First-principles data

formula; space group; case; observed; functional; result
ZrZn2Ga; P4/mmm; (001) surface; -; DFT (r2SCAN); H2O adsorption energy ΔE_ads in the molecular state from r2SCAN -0.90 eV
Bi2In4S9; #11; -; -; r2SCAN+rVV10; bulk modulus K 38 GPa
Ca5Ni17Ge8; #38; -; -; DFT (r2SCAN); "spin polarization of the current (negative for minority spin) 0.00 %; ħω_p (minimum over directions) 1.50 eV; intraband plasma frequency maximised over crystal directions 3.23 eV; bulk resistivity times mean free path, ρ0λ 22.5 10⁻¹⁶ Ω m²; minimum ρλ over the transport axes 12.9 10⁻¹⁶ Ω m²; (ρλ)_max (worst axis) 52.9 10⁻¹⁶ Ω m²"
CrSb7As24Te48; #8; -; -; r2SCAN+rVV10; "D_calc 5.91 g/cm^3; energy above the lowest-energy combination of other phases 25 meV/atom; cohesion energy 2.74 eV atom⁻¹"
GdFeO3-type BaZrS3; -; -; band gap 1.7 eV (distorted perovskite, powder, photoluminescence and diffuse reflectance), band gap 1.78 eV (powder, diffuse reflectance); hybrid DFT (HSE06); "calculated direct band gap 1.80 eV; bandgap calculated with spin–orbit coupling (SOC) 1.75 eV"
Bi4Sb2S9; #15; point defect Ti(Sb); -; the study of a defect in HSE06 (with r2SCAN+rVV10's lattice and size correction); "HSE06 donor ionization energy 0.96 eV; HSE06 defect acceptor level above the VBM 1.80 eV; HSE06 ionization energy of the deepest defect level, measured from the nearer band edge 0.96 eV"
Ca16Mg7FeBi16; P1; -; -; r2SCAN+rVV10; "maximum local moment m_max 3.33 Bohr magnetons; μ0M 0.00 T; energy advantage of parallel spin alignment over the best alternative arrangement -4 meV per magnetic atom"
KMgCl3; Pnma; anion: Cl; -; r2SCAN+rVV10; energy change on hydrolysis to give HCl 0.07 eV per H₂O